DFT results

At the r2SCAN+rVV10 level, KNa2VO4 (I-42m) shows an atomic volume of 14.6 Å^3/atom.
According to r2SCAN-L, trigonal C1 V2 (P3̄m1) has an atomic volume of 10.8 Å^3/atom. In the lab, C1 V2 (Pbcn) shows a volume of 10.99 Å³/atom (diffraction).
According to DFT (PBEsol), V2MoPd (P4/nmm) has an atomic volume of 14.0 Å^3/atom.
At the SevenNet-l3i5 (machine-learned potential) level, Ta2Ru2GaAl (Amm2) shows an atomic volume of 15.2 Å^3/atom.
According to PET-OMat-S (machine-learned potential), TiTa2NbC4 (P4/mmm) has an atomic volume of 11.0 Å^3/atom.
According to DFT (PBEsol), rhombohedral tricalcium divanadate (R3̄m) has an atomic volume of 12.6 Å^3/atom.
According to DFT (PBEsol), cubic silver(I) hexafluoroantimonate (Fm3̄m) has an atomic volume of 19.8 Å^3/atom. As measured, AgSbF6 (Ia-3) has a volume of 14.70 Å³/atom (diffraction).
According to r2SCAN meta-GGA, AgCuIn2Te4 (I-42m) has an atomic volume of 32.1 Å^3/atom.
At the PET-OMAD-S (machine-learned potential) level, tetragonal Ga2 Se4 Te1 (I4/m) shows an atomic volume of 25.1 Å^3/atom.
According to DFT (PBEsol), CsNaTe (P4/nmm) has an atomic volume of 39.1 Å^3/atom.
According to r2SCAN meta-GGA, triclinic intermetallic WCo (P1̄) has an atomic volume of 12.8 Å^3/atom.
According to r2SCAN meta-GGA, rhombohedral gallium(III) fluoride (R3̄m) (remark: doubtful: two programs disagree under PBEsol) has an atomic volume of 13.4 Å^3/atom. Experimentally, GaF3 (R-3c) has a volume of 11.77 Å³/atom (293 K, diffraction).
At the DFT (PBEsol) level, orthorhombic CuFeCoGe₂ (copper iron cobalt germanide) (Pmma) shows an atomic volume of 12.4 Å^3/atom.
At the DFT-LDA level, cubic Ba₂HfZrO₆ (barium hafnium zirconium oxide) (Fm3̄m) shows an atomic volume of 14.2 Å^3/atom.
At the SevenNet-0 (machine-learned potential) level, Ba2PdCuP2 (P-6m2) shows an atomic volume of 24.6 Å^3/atom.
According to optPBE-vdW, orthorhombic Zr₂CuAg₃Si₄ (zirconium copper silver silicide) (C222) has an atomic volume of 16.8 Å^3/atom.